When ordered Cd0.75Mg0.25S0.75Te0.25 (R3m) is calculated with HSE (remark: without LO-TO splitting), the highest-frequency Γ mode without LO–TO splitting is 311 cm⁻¹.
When MoTi3 (Immm) is calculated with HSE (remark: without LO-TO splitting), the highest-frequency Γ mode without LO–TO splitting is 264 cm⁻¹.
We ran GGA-PBEsol on V5Al (Cmmm) (at 20 GPa) (remark: without LO-TO splitting) and found that its highest-frequency Γ mode without LO–TO splitting is 449 cm⁻¹.
We ran HSE on Cu2NiAl3 (P4/mmm) (remark: without LO-TO splitting) and found that its highest-frequency Γ mode without LO–TO splitting is 366 cm⁻¹.
We ran rev-vdW-DF2 on Al2TeS4 (C2/m) (remark: without LO-TO splitting) and found that its highest-frequency Γ mode without LO–TO splitting is 518 cm⁻¹.
When Co4TiSc (F-43m) is calculated with GGA-PBEsol (remark: without LO-TO splitting), the highest-frequency Γ mode without LO–TO splitting is 362 cm⁻¹.
When BaAl2O4 (P6322) (+1.8% shear strain between [1-100] and [0001]) is calculated with r²SCAN+D3(BJ)-ATM (remark: without LO-TO splitting), the highest-frequency Γ mode without LO–TO splitting is 974 cm⁻¹.
We ran r²SCAN on AuK4I2Cl (P2/m) (remark: without LO-TO splitting) and found that its highest-frequency Γ mode without LO–TO splitting is 141 cm⁻¹.
When BaAs2Bi (C2/m) is calculated with GGA-PBEsol (remark: without LO-TO splitting), the highest-frequency Γ mode without LO–TO splitting is 219 cm⁻¹.
We ran GFN1-xTB (tight binding) on ordered Sn0.25Si0.75 (Imm2) (remark: without LO-TO splitting) and found that its highest-frequency Γ mode without LO–TO splitting is 459 cm⁻¹.
Experimentally, unstrained Cu2ZnSnSe4 (I-4) has a highest zone-centre phonon of 236 cm⁻¹ (powder, Raman). We ran GGA-PBEsol on stannite copper zinc tin selenide ((110) biaxial strain, ε = -1%) (remark: without LO-TO splitting) and found that its highest-frequency Γ mode without LO–TO splitting is 226 cm⁻¹.
We ran rVV10 on ordered ZnSe0.75Te0.25 (Pmm2) ([100], [001] shear strain component = +5.4%) (remark: without LO-TO splitting) and found that its highest-frequency Γ mode without LO–TO splitting is 223 cm⁻¹.
We ran GGA-PBEsol on Zr3MoPd2Si3 (Amm2) (remark: without LO-TO splitting) and found that its highest-frequency Γ mode without LO–TO splitting is 364 cm⁻¹.
Measurements on unstrained CoSi (P213) find a highest zone-centre phonon of 420 cm⁻¹ (single crystal, infrared reflectivity). When B20 CoSi (P213) (-1.5% uniaxial strain along [111]) is calculated with GGA-PBEsol (remark: without LO-TO splitting), the highest-frequency Γ mode without LO–TO splitting is 449 cm⁻¹.
When SnInS3 (P-31m) is calculated with rVV10 (remark: without LO-TO splitting), the highest-frequency Γ mode without LO–TO splitting is 316 cm⁻¹.
When RhTi2 (I4/mmm) is calculated with rev-vdW-DF2 (remark: without LO-TO splitting), the highest-frequency Γ mode without LO–TO splitting is 338 cm⁻¹.
When HgRb2Se2 (I4/mmm) (cell parameters taken from K2HgSe2) is calculated with GGA-PBEsol (remark: without LO-TO splitting), the highest-frequency Γ mode without LO–TO splitting is 265 cm⁻¹.
We ran PET-OMAD-S (machine-learned potential) on Li6KPO6 (R-3m) (remark: without LO-TO splitting) and found that its highest-frequency Γ mode without LO–TO splitting is 695 cm⁻¹.
When NaAgYInI6 (R3) is calculated with HSE (remark: without LO-TO splitting), the highest-frequency Γ mode without LO–TO splitting is 158 cm⁻¹.
We ran DFT-LDA on NaIF2 (P63/mmc) (remark: without LO-TO splitting) and found that its highest-frequency Γ mode without LO–TO splitting is 490 cm⁻¹.
We ran HSE on Ga5PtSc3 (P-62m) (remark: without LO-TO splitting) and found that its highest-frequency Γ mode without LO–TO splitting is 252 cm⁻¹.
In experiments on MgSiN2 (wurtzite-derived orthorhombic, Pna21), the highest zone-centre phonon is 1026 cm⁻¹ (powder, Raman). We ran GGA-PBEsol on magnesium silicon nitride (Cm) (remark: without LO-TO splitting) and found that its highest-frequency Γ mode without LO–TO splitting is 967 cm⁻¹.
When Pt2MnTi (I4/mmm) is calculated with HSE (remark: without LO-TO splitting), the highest-frequency Γ mode without LO–TO splitting is 273 cm⁻¹.
When AlAuS2 (I4/mcm) is calculated with SG4 (remark: without LO-TO splitting), the highest-frequency Γ mode without LO–TO splitting is 486 cm⁻¹.
We ran GGA-PBEsol on MgPbCdZnTe4 (P2/m) (on the lattice of MgPbCdSnTe4) (remark: without LO-TO splitting) and found that its highest-frequency Γ mode without LO–TO splitting is 235 cm⁻¹.
When Ni4LaSc (F-43m) is calculated with GGA-PBEsol (remark: without LO-TO splitting), the highest-frequency Γ mode without LO–TO splitting is 282 cm⁻¹.
When Ag6AsPS8 (Pm) (-1.6% uniaxial strain parallel to [100]) is calculated with HSE (remark: without LO-TO splitting), the highest-frequency Γ mode without LO–TO splitting is 534 cm⁻¹.
We ran r²SCAN on MgMo2Se4 (Fd-3m) (remark: not the ground state; without LO-TO splitting) and found that its highest-frequency Γ mode without LO–TO splitting is 278 cm⁻¹.
When O (P42/mnm) is calculated with SevenNet-0+D3(BJ) (machine-learned potential) (remark: doubtful: it relaxed to a cell whose proportions differ from the given one's by over 8%; without LO-TO splitting), the highest-frequency Γ mode without LO–TO splitting is 1487 cm⁻¹.
When InZn2Hf3 (P4/mmm) (+0.5% uniaxial strain parallel to [001]) is calculated with r²SCAN (remark: without LO-TO splitting), the highest-frequency Γ mode without LO–TO splitting is 184 cm⁻¹.
As measured, unstrained HgS (P3121) has a highest zone-centre phonon of 342 cm⁻¹ (Raman and infrared spectroscopy). When cinnabar (mercuric sulfide) (under biaxial strain of +3% in the (0001) plane, other dimensions fixed) is calculated with PET-OMAD-S+D3(BJ) (machine-learned potential) (remark: without LO-TO splitting), the highest-frequency Γ mode without LO–TO splitting is 329 cm⁻¹.
When AlIr2ZrY (I-4m2) (-2.4% uniaxial strain parallel to [001]) is calculated with r²SCAN (remark: without LO-TO splitting), the highest-frequency Γ mode without LO–TO splitting is 327 cm⁻¹.